DFT results

compound & space group & system & theory & remark & result & measured \\
\hline
Ti9K9SbTe17 & P3m1, trigonal & j: 0.2, double counting: fixed, kelvin: 600 & PBEsol+DMFT at 600 K with J = 0.2 eV and a fixed double counting & - & relative DMFT spectral weight of the magnetic ions at the poorer gap edge (taken as 0 for no gap or a gap set by a wide band) 0.00 % & - \\
Be3Mn & I4/mmm, tetragonal & - & DFT (r2SCAN) & - & ΔH_f -0.1 eV atom⁻¹ & - \\
LiTiC2N4 & Pbcn, orthorhombic & double counting: fixed, bands: r2scan, kelvin: 600 & r²SCAN+DMFT at 600 K with a fixed double counting & - & relative DMFT spectral weight of the magnetic ions at the poorer gap edge (taken as 0 for no gap or a gap set by a wide band) 0.00 % & - \\
SrCuGaP2 & Imma & - & DFT (r2SCAN) & - & net magnetization 0.0 μ_B/atom & - \\
B4C & Cmc21, orthorhombic & - & DFT (r2SCAN) & - & mass density 2.54 g cm⁻³; formation energy ΔE_cp relative to the most competing phases 9 meV/atom; cohesive energy of the solid 6.59 eV atom⁻¹ & B4C (R-3m): cohesive energy 3020 kJ/mol; B4C (rhombohedral, R-3m): density 2.5 g/cm³ \\
MoMg3N4 & P63mc, hexagonal & - & DFT (r2SCAN) & - & calculated min. direct gap 3.59 eV & - \\
VBiO4 & Ama2, orthorhombic & - & G0W0 with spin-orbit coupling & - & calculated bandgap energy 3.7 eV & - \\
RhInSrO4 & Pnma, orthorhombic & - & DFT (r2SCAN) & - & net magnetization 0.0 μ_B/atom & - \\
Ti2ReIr & Fm-3m & - & DFT (r2SCAN) & - & volume per atom 15 Å^3/atom & - \\
FeCuAc2O6 & I4/m, tetragonal & - & r²SCAN+U & - & highest magnetic moment on any atom 3.73 μB; magnetic polarization J 0.28 T; energy of the lowest non-ferromagnetic order relative to the ferromagnetic state -241 meV per magnetic atom & - \\
Co2WNb & Fm-3m, cubic & - & DFT (r2SCAN) & - & calculated bandgap energy 0.0 eV & - \\
MoMg2O5 & P-1, triclinic & - & DFT (r2SCAN) & - & volume per atom 11 Å^3/atom & - \\
CsAu & F-43m & - & DFT (r2SCAN) & - & volume per atom 67 Å^3/atom & CsAu (Pm-3m): volume 38.60 Å³/atom (293 K, diffraction) \\
GaYO2 & P-3m1, trigonal & - & DFT (r2SCAN) & - & volume per atom 17 Å^3/atom & - \\
SiO2 & Pnma, orthorhombic & - & DFT (r2SCAN) & - & ΔH_f -2.8 eV atom⁻¹ & SiO2 (α quartz, P3121): formation enthalpy -911 kJ/mol (298.15 K) \\
NiHfTe4 & P-3m1 & - & r²SCAN+rVV10 & - & volume per atom 27 Å^3/atom & - \\
V3Mg2S5 & C2/c, monoclinic & double counting: following, bands: pbesol, kelvin: 600 & PBEsol+DMFT at 600 K, paramagnetic & - & paramagnetic DFT+DMFT gap 1.4 eV; largest long-time local moment (z component, paramagnetic DMFT) 2.91 μB; maximum DMFT instantaneous local moment √⟨m_z²⟩ 3.05 μB & - \\
Ir2Pd2S5 & P1, triclinic & - & r²SCAN+rVV10 & the magnetic order is undecided & highest magnetic moment on any atom 0.09 μB; magnetic polarization J 0.00 T; Fermi-level spin polarization magnitude 1 % & - \\
Sn2Sc2O5 & P21/c, monoclinic & - & r²SCAN+rVV10 & - & volume per atom 15 Å^3/atom & - \\
VNbLaBaO6 & R-3, rhombohedral & - & hybrid DFT (HSE06) & - & volume per atom 13 Å^3/atom & - \\
FeO2 & Ima2, orthorhombic & - & r²SCAN+U & - & mass density 2.59 g cm⁻³; formation energy ΔE_cp relative to the most competing phases 482 meV/atom & - \\
Al2FeTa & Cmcm, orthorhombic & - & DFT (r2SCAN) & - & calculated bandgap energy 0.0 eV & - \\
BaLaTaO5 & P21/c & - & DFT (r2SCAN) & - & volume per atom 15 Å^3/atom & - \\
Fe6CrW3Ge2 & P3m1, trigonal & - & DFT (r2SCAN) & - & net magnetization 1.3 μ_B/atom & - \\
V4Nb2O9 & P3c1, trigonal & - & DFT (r2SCAN) & - & mass density 5.46 g cm⁻³; formation energy ΔE_cp relative to the most competing phases 54 meV/atom; cohesive energy of the solid 6.41 eV atom⁻¹ & - \\
ordered Hf0.5Ti2.5N2 & C2/m, monoclinic & - & DFT (r2SCAN) & - & mass density 6.68 g cm⁻³; formation energy ΔE_cp relative to the most competing phases 78 meV/atom; cohesive energy of the solid 6.49 eV atom⁻¹; N(E_F) 0.51 per eV per atom & - \\
NbZr2SrN5 & Pnma, orthorhombic & - & PET-MAD, harmonic, on a structure that the potential relaxed and DFT didn't & - & lowest Γ-point optical phonon frequency from a machine-learned potential (negative if imaginary) 64 cm⁻¹; highest Γ-point phonon frequency without LO-TO splitting (machine-learning potential) 840 cm⁻¹; minimum phonon frequency over cell-doubling q-points with a machine-learned interatomic potential (negative values denote imaginary frequencies) 39 cm⁻¹; largest imaginary phonon frequency from a machine-learning potential (given as negative, 0 if none) 0 cm⁻¹; phonon ω_max (MLIP) 867 cm⁻¹; average vibrational frequency calculated with a machine-learned force field 350 cm⁻¹ & - \\
PbW3 & C2/m, monoclinic & - & DFT (r2SCAN) & - & volume per atom 20 Å^3/atom & - \\
NiLa2SrTe5 & P21/m, monoclinic & - & DFT (r2SCAN) & - & ΔH_f -1.4 eV atom⁻¹ & - \\
PdV3Sb3 & Cm, monoclinic & - & r²SCAN+rVV10 & - & volume per atom 20 Å^3/atom & - \\
CuGe3 & P-3m1, trigonal & - & DFT (r2SCAN) & - & net magnetization 0.0 μ_B/atom & - \\
BaSr3Pt5 & Amm2 & - & DFT (r2SCAN) & - & net magnetization 0.0 μ_B/atom & - \\